Formula, Symmetry, Case, Functional, Remark, Result, lab value
GaB3N2P2, "P-6m2, #187", -, DFT (LDA), -, harmonic average of the effective mass of holes over crystal directions 0.182 m_e; polycrystalline shear modulus in the Voigt-Reuss-Hill approximation 31.52 GPa; Young's modulus (Voigt–Reuss–Hill average) 84.55 GPa; C11 370.6 GPa; C12 271.5 GPa, -
ZnAg2Sn, Fm-3m, -, DFT-PBEsol, without LO-TO splitting, maximum zone-center phonon frequency (no LO-TO splitting) 119 cm-1, -
AlInGa6As8, I-42m, -0.5% uniaxial strain along [100], DFT (LDA), -, cell parameter along the c axis 22.72 Å; density ρ 5.298 g/cm³; average nearest-neighbour interatomic distance 2.444 Å; minimum first-shell distance around Al 2.434 Å; maximum first-shell bond length around aluminum 2.434 Å; average lateral strain 0.162 %, -
titania (TiO2), "Pca21, #29", under 10 GPa, DFT-PBE, -, density ρ 4.810 g/cm³; average nearest-neighbour interatomic distance 1.901 Å; shortest distance between titanium and a neighbouring atom 1.861 Å, "TiO2 (rutile, P42/mnm) at ambient pressure: density 4.23 g/cm³ (from specific gravity)"
Pb2SnTiO6, P4mm, -, DFT-PBE, -, theoretical direct band gap 2.263 eV, -
tetragonal CsPb2Cl5, -, -, SevenNet-0+D3(BJ) (machine-learned potential), -, cell volume per atom 30.5 A^3/atom, "volume 30.19 Å³/atom (223 K, diffraction)"
Cs2PbCdCl6, "P4/mmm, #123", -, HSE06@PBE, -, theoretical band gap 1.91 eV, -
Hf3Zr2N5, "R-3m, #166", "biaxial ε_∥ = -0.5%, (0001) plane", DFT-PBE, -, cell length a 3.206 Å; cell parameter along the c axis 39.75 Å; density ρ 11.09 g/cm³; average nearest-neighbour interatomic distance 2.256 Å; minimum first-shell distance around Hf 2.231 Å; maximum first-shell bond length around hafnium 2.280 Å, -
Pb2HfTiO6, "Amm2, #38", -, PW91, -, E_form -2.54 eV atom⁻¹, -
tin monotelluride (SnTe), "P63/mmc, #194", relaxed from the NiAs structure type, DFT-r2SCAN, -, density ρ 6.203 g/cm³; average nearest-neighbour interatomic distance 3.213 Å; cell length a 4.399 Å; cell parameter along the c axis 7.869 Å; shortest distance between tin and a neighbouring atom 3.213 Å, "SnTe (cubic, Fm-3m): density 6.5 g/cm³ (298 K)"
spinel cadmium chromium sulfide, "Fd-3m, #227", ferromagnetic (001) sheets with alternating magnetization, DFT-PBE, -, magnetic moment per atom 0.00 μB/atom, "CdCr2S4 (spinel, Fd-3m): saturation moment per atom 0.86 μB"
orthorhombic MgSiN2, Pna21, +0.5% biaxial strain in the (010) plane, DFT-PBE, -, harmonic average of the effective mass of holes over crystal directions 1.443 m_e; energy relative to the unstrained structure 0.442 meV atom⁻¹; average of the two in-plane principal stresses (tension taken as positive) 1.420 GPa, -
NiPt, P-6m2, -, LAK, -, magnetic moment per atom 0.63 μB/atom, "Ni0.5Pt0.5 (alloy, Fm-3m): saturation moment per atom 0.22 μB (average moment per atom)"
AuCu3-type YSn3, "Pm-3m, #221", -1.2% strain applied along the [111] axis, optB88-vdW, doubtful, mean density of states in a window of roughly ±0.2 eV centred on E_F 0.521 states/eV per atom, -
HfTi2Si2, "I4/mmm, #139", "biaxial ε_∥ = +1.2%, (110) plane", PET-OMat-S (machine-learned potential), -, cell volume per atom 16.8 A^3/atom, -
Au3Ag2, "P-3m1, #164", -, DFT-r2SCAN, doubtful: it includes the strain energy of another functional's geometry, E_form 0.09 eV atom⁻¹, -
Au4Li, "R-3m, #166", "under biaxial strain of -1.5% in the (0001) plane, other dimensions fixed", DFT-r2SCAN, -, theoretical band gap 0.00 eV, -
niobium iron antimonide half-Heusler, -, -, BLYP, -, polycrystalline shear modulus in the Voigt-Reuss-Hill approximation 67.76 GPa; Young's modulus (Voigt–Reuss–Hill average) 176.0 GPa; C11 270.1 GPa; C12 83.74 GPa; C44 54.64 GPa, -
cubic CsPbBr3, Pm-3m, +5.4% shear strain between [110] and [001], LAK, -, energy relative to the unstrained structure 1.592 meV atom⁻¹; shear stress σ_s 0.219 GPa, -
Ca8ZnCuO10, R-3m, -, DFT-PBE, -, density ρ 3.829 g/cm³; average nearest-neighbour interatomic distance 2.351 Å; cell length a 3.373 Å; cell parameter along the c axis 80.51 Å; mean Cu-site bond distance (CN = 6) 2.230 Å, -
TiTaNbC3, "P3m1, #156", "biaxial ε_∥ = +2.25%, (10-10) plane", MACE-MPA-0 (machine-learned potential), -, energy relative to the unstrained structure 20.77 meV atom⁻¹; average of the two in-plane principal stresses (tension taken as positive) 13.09 GPa, -
Nb3VS8, "Pmm2, #25", -, PBE+D3(BJ), -, E_form -1.12 eV atom⁻¹, -
SrPbSn2O6, "P4/mmm, #123", -, DFT-PBEsol, -, polycrystalline shear modulus in the Voigt-Reuss-Hill approximation 90.46 GPa; Young's modulus (Voigt–Reuss–Hill average) 228.5 GPa; C11 301.1 GPa; C12 90.25 GPa; C13 89.95 GPa, -
Cs3FeCo2F9, "P63/mmc, #194", -, PBE+U, -, largest on-site spin moment 3.810 μ_B, -